First-principles data

NaCl-type lutetium monobismuthide, -0.8% axial strain in the [111] direction by WC => volume 28.9 Å³/atom
ReVS3Se in P3m1 by PBE+D3(BJ) => density 6.858 g/cm³, mean distance to the nearest neighbour 2.384 Å, lattice constant a 3.147 Å, lattice constant c 11.64 Å, mean distance from the Re site to its 6 nearest neighbours 2.462 Å
hexagonal WSi2 in P6222, +2.4% biaxial strain in the (0001) plane by WC => volume 13.8 Å³/atom [experiment: unstrained WSi2 (I4/mmm): volume = 13.48 Å³/atom (diffraction)]
rutile germanium oxide in P4_2/mnm, P = 3 GPa by vdW-DF-cx => volume 9.6 Å³/atom [experiment: GeO2 (P42/mnm) at ambient pressure: volume = 9.22 Å³/atom (diffraction)]
GaAlNAs in R3m by r2SCAN+rVV10 => density of states within about 0.2 eV of the Fermi level 0.209 states/eV per atom
dibismuth tetroxide in Fm-3m by DFT (r2SCAN) => volume 13.6 Å³/atom [experiment: BiO2 (P21/m): volume = 23.80 Å³/atom (298 K, diffraction)]
Ba4Ti2MnO10 in I4/mmm by PBE+U => magnetic moment 0.21 μB/atom
yttrium oxytelluride in I4/mmm, (001) in-plane biaxial strain of +1% by CHGNet 0.3.0+D3(BJ) (machine-learned potential) => energy relative to the unstrained cell 1.884 meV/atom, mean in-plane stress, positive in tension 1.654 GPa